First-principles data

According to HSE06, KPbVCl6 [P312] has a calculated min. direct gap of 2.46 eV and a calculated E_gap with SO coupling of 2.41 eV.
According to r2SCAN+rVV10, monoclinic C24H22Mn3N28 [C2, no. 5] has a calculated min. direct gap of 0.75 eV.
At the r2SCAN+rVV10 level, monoclinic Cl6Hg2Tl2Zr [C2/m, no. 12] shows a calculated min. direct gap of 1.94 eV and a calculated E_gap with SO coupling of 1.78 eV.
At the HSE06 level, monoclinic Li2GaAlSi2O8·2H2O [P21, no. 4] shows a calculated min. direct gap of 6.47 eV and a calculated E_gap with SO coupling of 6.41 eV.
According to HSE06, α-PbO2-type O2Ti has a calculated min. direct gap of 4.26 eV and a calculated E_gap with SO coupling of 4.19 eV. As measured, O2Ti (Pbcn) has a band gap of 3.18 eV (powder, nanostructure, valence-loss EELS and UV-VIS diffuse reflectance). As measured, O2Ti (anatase, I41/amd) has a smallest direct gap of 3.5 eV.
At the HSE06 level, monoclinic GaO6Sr2Ta [C2/m, no. 12] shows a calculated min. direct gap of 5.69 eV, a calculated E_gap with SO coupling of 5.61 eV and a calculated spin-orbit-corrected direct band-gap energy of 5.61 eV.
According to r2SCAN+rVV10, Tl4ZnBr6 [P4/mnc] has a calculated min. direct gap of 2.82 eV and a calculated E_gap with SO coupling of 2.54 eV.
At the r2SCAN level, orthorhombic KPdPuS3 [Cmcm, no. 63] shows a calculated min. direct gap of 0.28 eV and a calculated E_gap with SO coupling of 0.13 eV.
At the HSE06 level, tetragonal Ba2HfS2Te2 [I4/mmm, no. 139] shows a calculated min. direct gap of 0.81 eV, a calculated E_gap with SO coupling of 0.56 eV and a calculated spin-orbit-corrected direct band-gap energy of 0.56 eV.
At the HSE06 level, orthorhombic In3O7V [Cmcm, no. 63] shows a calculated min. direct gap of 2.80 eV and a calculated E_gap with SO coupling of 2.65 eV.
At the HSE06 level, monoclinic Br4CuNa [P21/c, no. 14] shows a calculated min. direct gap of 0.99 eV and a calculated E_gap with SO coupling of 0.93 eV.
At the HSE06 level, tetragonal FeO6SbV [P42nm, no. 102] shows a calculated min. direct gap of 3.10 eV and a calculated E_gap with SO coupling of 3.09 eV.
According to HSE06, monoclinic Cs2O11Ti5 [C2/m, no. 12] has a calculated min. direct gap of 4.70 eV and a calculated E_gap with SO coupling of 4.65 eV.
At the HSE06 level, trigonal AgCl6MoRb [P312, no. 149] shows a calculated min. direct gap of 1.31 eV.
At the HSE06 level, Bi6CoO8(SO4)2 [C2] shows a calculated min. direct gap of 3.61 eV and a calculated E_gap with SO coupling of 3.20 eV.
At the r2SCAN level, orthorhombic InO8TaTe2 [Pca21, no. 29] shows a calculated min. direct gap of 2.92 eV and a calculated E_gap with SO coupling of 2.88 eV.